Crystal, Space group, System, experiment, Functional, Remark, Result
Pd, -, "film with its surfaces parallel to the (001) planes, approx. thickness 10 Å, Cu instead of the outermost Pd", -, GGA-PBEsol, -, computed band gap 0.0 eV
ZrV2Si6, C222, -, -, r²SCAN, -, density ρ 4.796 g/cm3; average nearest-neighbor distance ⟨d_NN⟩ 2.512 Å; cell length a 4.758 Å; cell length b 8.114 Å; lattice parameter c 6.487 Å; average nearest-neighbor distance around V (CN = 10) 2.648 Å
Cs2GeF6, "P-3m1, No. 164", -, -, HSE06@PBE, -, computed band gap 8.5 eV
GaAlP2, R3m, "(11-20) surface, 3.9 Å film", -, HSE06@PBE, -, ionization potential (IP) 6.3 eV
In2PSb(11-20) surface, "P3m1, No. 156", 8.9 Å thick film, -, PET-MAD-S 1.6 (machine-learned potential), -, surface energy σ 0.4 J/m²
PtTe, "R-3m, No. 166", "Bi_Pt, sublattice concentration 1/14", -, GGA-PBEsol, doubtful, energy of substitution 1.2 eV
HgIn, "R-3m, No. 166", -, volume 24.34 Å³/atom (diffraction), GGA-PBE, -, average volume per atom 27 Å³ per atom
ZrTiO4, I41/a, -, -, HSE06, doubtful: it includes the strain energy of another functional's geometry, enthalpy of mixing ΔH_mix from the P42/nmc end members ZrO2 and TiO2 -66.84 meV/atom